formula	space group	case	method	remark	result	measured
Pt3Pd3GeSi2	P-62m	+2.4% biaxial strain in the (0001) plane	r2SCAN	-	density of states N(E) averaged over approximately EF ± 0.2 eV 0.177 states/eV per atom; strain energy 9.622 meV atom⁻¹; direction-averaged in-plane stress σip (positive for tension) 3.762 GPa	-
rhombohedral ScLuBiAlO6	R3, No. 146	-	SevenNet-l3i5 (machine-learned potential)	-	softest optical mode frequency at q = 0 (negative if unstable) 110.1 cm-1	-
YAgO2	P63/mmc	+1.2% biaxial strain in the (0001) plane	PBE	-	softest optical mode frequency at q = 0 (negative if unstable) 31.08 cm-1; mean clamped-ion dielectric constant 4.882; mean long-wavelength refractive index 2.209; extraordinary minus ordinary refractive index -0.052	-
triclinic SnGe2Te3	P1, No. 1	ordered P1 structure with 56% unlike-atom pairs	HSE06	-	theoretical band gap 0.35 eV	-
hexagonal SnGe	P6_3/mmc, No. 194	-	PBE	-	ρ 6.317 g/cm^3; ⟨dNN⟩ 2.930 Å; cell parameter a 4.102 Å; c-axis length 6.903 Å; min. NN distance for Sn 2.930 Å	-
tetragonal KBiNb2O6	I-42m, No. 121	-	SevenNet-0 (machine-learned potential)	-	E_f -2.09 eV/atom	-
orthorhombic CoPtNi6	Pmm2, No. 25	-	PET-OMat-S (machine-learned potential)	-	bulk modulus B0 203 GPa	-
trigonal TaNbC	P3m1, No. 156	-	r2SCAN	-	theoretical band gap 0.00 eV	-
hexagonal BaRu2	P6/mmm, No. 191	-	PET-OMat-S (machine-learned potential)	-	volume per atom 26.1 A^3/atom	-
orthorhombic PtCo3Si4	Amm2, No. 38	+1% (010) biaxial strain	PBEsol	-	net spin moment 0.16 μB/atom	-
CrVO4-III	-	-	PBE+U	-	cell parameter a 5.646 Å; b-axis lattice constant 8.437 Å; c-axis length 6.192 Å	a = 5.568, b = 8.208, c = 5.977 Å (diffraction, on the paper's own axes)
rutile TiO2	P42/mnm	+1% biaxial strain in the (001) plane, other dimensions held	PBEsol	without LO-TO splitting	highest phonon wavenumber at q = 0 (without LO–TO splitting) 772 cm-1	unstrained TiO2 (P42/mnm): highest zone-centre phonon 828 cm⁻¹ (300 K, polarised Raman)
Cd2STe	Cm	+3% biaxial strain in the (010) plane	PET-OMAD-S+D3(BJ) (machine-learned potential)	-	volume per atom 29.0 A^3/atom	-
rock-salt AlN	-	uniaxially strained by +2% along [111]	SevenNet-l3i5 (machine-learned potential)	-	volume per atom 8.5 A^3/atom	unstrained AlN (P63mc): volume 10.43 Å³/atom (diffraction)
orthorhombic GeZnO2	Pmn2_1, No. 31	-	PBE	-	electron band mass 0.53 m_e	-
trigonal BaK2S2	P-3m1, No. 164	-	PBEsol	-	isotropic shear modulus μ (Hill approximation) 14.00 GPa; Young's modulus (Voigt–Reuss–Hill average) 36.07 GPa; elastic stiffness c11 49.30 GPa; elastic stiffness c12 20.74 GPa; elastic stiffness c13 21.04 GPa	-
Li4TaBiV2O12	R3	+2.4% biaxial strain in the (0001) plane, other dimensions held	MACE-MPA-0 (machine-learned potential)	-	strain energy 8.036 meV atom⁻¹; direction-averaged in-plane stress σip (positive for tension) 4.740 GPa	-
hexagonal BaSnO3	P6_3/mmc, No. 194	-	PBEsol	-	volume per atom 16.2 A^3/atom	BaSnO3 (Pm-3m): volume 13.87 Å³/atom (diffraction)
rock-salt SrO	Fm-3m	-	r2SCAN	-	volume per atom 17.3 A^3/atom	volume 17.18 Å³/atom (diffraction)
CaZrO3	P4mm	-	SevenNet-0 (machine-learned potential)	-	softest optical mode frequency at q = 0 (negative if unstable) 77.41 cm-1	-
SnBiInTe4	-	freestanding sheet	TPSS	doubtful	IP 4.89 eV	-
orthorhombic perovskite BaTiO3	-	-	GW (G0W0@LDA)	-	theoretical band gap 4.10 eV	BaTiO3 (perovskite, P4mm): band gap 3.3 eV (approximate)
Ni3Si	Pm-3m	-	LDA	doubtful	density of states N(E) averaged over approximately EF ± 0.2 eV 0.460 states/eV per atom	-
CdZn3SSe3	R3m	-	Stillinger-Weber (force field)	without LO-TO splitting	highest phonon wavenumber at q = 0 (without LO–TO splitting) 417 cm-1	-
Mn3PtZn4	Cmmm	-	PBEsol	-	net spin moment 1.15 μB/atom	-
monoclinic W2MoSi6	C2/m, No. 12	-	r2SCAN	without LO-TO splitting	highest phonon wavenumber at q = 0 (without LO–TO splitting) 454 cm-1	-
trigonal TaWMo2P4	P3m1, No. 156	-	PBEsol	-	E_f -0.02 eV/atom	-
tetragonal NaNb4O5F	P4/mmm, No. 123	(001) in-plane biaxial strain of +2%, no out-of-plane cell relaxation	PBEsol	-	density of states N(E) averaged over approximately EF ± 0.4 eV 0.247 states/eV per atom; strain energy 15.57 meV atom⁻¹; direction-averaged in-plane stress σip (positive for tension) 9.722 GPa	-
hexagonal K6CoO4	P6_3mc, No. 186	-	PBE+U	-	volume per atom 19.3 A^3/atom	-
Cs2AgInCl6 double perovskite	Fm-3m	-2% uniaxial strain along [111]	PBEsol	doubtful	static εr 9.8	-
rhombohedral Ge5SiN8	R-3m, No. 166	+2.25% (11-20) biaxial strain	HSE06@PBE	-	theoretical lowest direct bandgap 2.702 eV	-
rhombohedral Ga3Al2As4Sb	R3m, No. 160	+0.8% (0001) biaxial strain	PBEsol	-	volume per atom 24.2 A^3/atom	-